Computed values

tetragonal MoO₂ by PBE -> N(E) within ~0.4 eV of E_F 0.421 states/eV per atom, DOS spin polarization near E_F 54.79 %, largest local magnetic moment (spin contribution) 1.810 Bohr magnetons
Heusler-type Mn₃Si by r2SCAN (remark: doubtful) -> N(E) within ~0.4 eV of E_F 0.614 states/eV per atom, DOS spin polarization near E_F -39.59 %
Pt₂Ni₂GeSi₃ (No. 6), Pd on the Pt site (site 1 of 2), 25% Pd doping by optB88-vdW -> N(E) within ~0.4 eV of E_F 0.262 states/eV per atom
InBNSb (No. 160), S on the N site, substitution level 1/7 by PBEsol -> N(E) within ~0.4 eV of E_F 0.144 states/eV per atom
WMo₂VS₈ (No. 44), neutral S-on-Mo antisite defect, simulation box of 24 atoms by PBE+D3(BJ) -> N(E) within ~0.4 eV of E_F 0.429 states/eV per atom
NbWSi₄ (No. 65), neutral Nb vacancy, simulation box of 36 atoms by PBEsol -> N(E) within ~0.4 eV of E_F 0.295 states/eV per atom
Ni (No. 139), neutral B interstitial defect, 27-atom supercell at +1.5% (001) epitaxial strain by PBE -> N(E) within ~0.4 eV of E_F 1.486 states/eV per atom, DOS spin polarization near E_F -63.40 %, net magnetic moment of the simulation cell (spin only) 14.94 Bohr magnetons, largest local magnetic moment (spin contribution) 0.660 Bohr magnetons
PtNiAl₂ (No. 31), Ga on the Ni site, 25% Ga doping by PBE -> N(E) within ~0.4 eV of E_F 0.333 states/eV per atom
Si₂CGe (No. 160), P on the Si site (next to 1 Ge and 3 Si), substitution level 1/14 by r2SCAN -> N(E) within ~0.4 eV of E_F 0.160 states/eV per atom
HfTi3N4 (P4/mmm) by PBEsol -> N(E) within ~0.4 eV of E_F 0.403 states/eV per atom
Nb₂GaC (No. 194) by rev-vdW-DF2 -> N(E) within ~0.4 eV of E_F 0.386 states/eV per atom
fcc Ir by revPBE -> N(E) within ~0.4 eV of E_F 1.017 states/eV per atom, free-carrier plasma energy averaged over all directions 10.36 eV, mean ρ_0 × λ over crystal directions 3.744 10⁻¹⁶ Ω m² [expt.: Ir (Fm-3m): product of resistivity and mean free path 3.8 10⁻¹⁶ Ω m² (film, 295 K, by Fuchs' model, Fuchs-Sondheimer fit of resistivity against thickness)]